Computed values

rev-vdW-DF2 run on SnSi2CGe2 (P3m1), at 2 GPa finished: density of states within about 0.2 eV of the Fermi energy = 0.275 states/eV per atom
SevenNet-l3i5 (machine-learned potential) run on Zr2CaSrO6 (Pmm2) finished: mean atomic volume = 14.9 Å³/atom
PBEsol run on rock-salt SnTe (Fm-3m) finished: mean atomic volume = 31.1 Å³/atom [expt.: volume 31.55 Å³/atom (diffraction)]
SevenNet-l3i5 (machine-learned potential) run on stannite SnHgCu2Se4 finished: mean atomic volume = 25.6 Å³/atom [expt.: volume 24.25 Å³/atom (diffraction)]
SevenNet-l3i5 (machine-learned potential) run on Nb2KRbO6 (P4/mmm) finished: G_H = 104.9 GPa, Hill Young's modulus E_H = 261.7 GPa, elastic stiffness c11 = 305.8 GPa, elastic stiffness c12 = 138.6 GPa, elastic stiffness c13 = 73.39 GPa, elastic stiffness c33 = 370.2 GPa
PBE run on Ru2NbTi (P4/mmm) finished: mean atomic volume = 15.4 Å³/atom
RPBE run on GaAlBi2 (P-4m2), +2% uniaxial strain along [001] finished: mean atomic volume = 34.7 Å³/atom
vdW-DF-cx run on Sn2S3Se (P3m1) (remark: doubtful: it includes the strain energy of another functional's geometry) finished: formation energy = -0.59 eV/atom
PBEsol run on CdMg (Pm-3m) finished: density of states within about 0.2 eV of the Fermi energy = 0.339 states/eV per atom
SevenNet-0 (machine-learned potential) run on La2ScAlO6 (P4/mcc) finished: formation energy = -3.41 eV/atom
LDA run on WMoS4, two-dimensional (2D) nanosheet finished: IP = 6.09 eV
PET-OMat-S (machine-learned potential) run on VNb2N3 (Immm), under 4.5 GPa pressure finished: mean atomic volume = 10.2 Å³/atom